crystal & space group & system & experiment & method & remark & result \\
\hline
K3LiO2 (potassium lithium oxide) & Pn-3m & external pressure of 4 GPa & - & HSE06@PBE & - & calculated electronic band gap 3.39 eV \\
rutile-type calcium bromide & - & uniaxial strain ∥ [110]: -2% & unstrained CaBr2 (Pnnm): volume = 32.74 Å³/atom (diffraction) & DFT (PBEsol) & - & atomic volume 32.4 Å^3/atom \\
CsCl-type rhodium aluminide & - & - & - & DFT (PBEsol) & - & atomic volume 13.3 Å^3/atom \\
aluminum monosulfide & - & 2D slab & - & DFT (r2SCAN) & - & average in-plane Young's modulus Y_2D 41.61 N/m \\
zinc & I-43d & - & Zn (P63/mmc): volume = 15.21 Å³/atom (diffraction) & optB88-vdW & - & atomic volume 15.5 Å^3/atom \\
TaWCN & R3m & - & - & PET-MAD-S 1.6 (machine-learned potential) & - & shear modulus (VRH average) 93.58 GPa; Young's modulus (Voigt–Reuss–Hill average) 253.3 GPa; elastic stiffness c11 420.1 GPa; elastic stiffness c12 227.7 GPa; elastic stiffness c13 216.5 GPa; elastic stiffness c33 427.2 GPa \\
C15 NbCo2 & Fd-3m & - & - & LAK & - & DOS within ~0.2 eV of E_F 1.435 states/eV per atom \\
LaBiAl2O6 (lanthanum bismuth aluminum oxide) & R32 & - & - & DFT (PBE) & - & lattice parameter a 5.419 Å; c lattice constant 13.15 Å; crystallographic density D_x 7.414 g cm⁻³; average nearest-neighbour interatomic distance 2.030 Å \\
AgBiO2 (silver bismuth oxide) & P21/m & - & - & SevenNet-l3i5+D3(BJ) (machine-learned potential) & - & enthalpy of formation -0.81 eV/atom \\
zinc metasilicate & C2/m & - & ZnSiO3 (C2/c): volume = 11.05 Å³/atom (diffraction) & MACE-MPA-0+D3(BJ) (machine-learned potential) & - & atomic volume 10.7 Å^3/atom \\
Fe-Co-Ni compound Fe2CoNi & Pmmm & uniaxial strain ∥ [010]: -0.5% & - & MACE-MPA-0 (machine-learned potential) & - & atomic volume 11.5 Å^3/atom \\
α-gallium arsenate & P3121 & biaxially strained by +3% in the (11-20) plane & unstrained GaAsO4 (P3121): a = 4.993, c = 11.366 Å (293 K, diffraction); unstrained GaAsO4 (hexagonal, P3121): density = 4.2 g/cm³ (calculated from X-ray cell) & DFT (PBE) & - & lattice parameter a 5.202 Å; c lattice constant 12.01 Å; crystallographic density D_x 3.794 g cm⁻³; average nearest-neighbour interatomic distance 1.743 Å; shortest As nearest-neighbour distance 1.717 Å; longest As bond length in the first coordination shell 1.722 Å \\
Ba2YNbO6 & Fm-3m & -4.5% uniaxial strain along [111], other dimensions held & unstrained Ba2YNbO6 (Fm-3m): highest zone-centre phonon = 806 cm⁻¹ (powder, Raman) & DFT (PBEsol) & without LO-TO splitting & highest optical phonon frequency at Γ 856 cm^-1 \\
CsBr2F & P4/mmm & - & - & DFT (LDA) & - & lowest zone-center optical phonon frequency (negative if imaginary) 50.13 cm^-1; ε_∞ (isotropic average) 3.833; static refractive index n(0) averaged over directions 1.958 \\
GeBiSbSe4 & - & sheet & - & DFT (r2SCAN) & - & valence band maximum below the vacuum level 5.74 eV \\
KCuH2Te2 & Pm & same cell size and shape as KNaH2Te2 & - & LDA+U & - & harmonic average of the effective mass of holes over crystal directions 0.594 m0 \\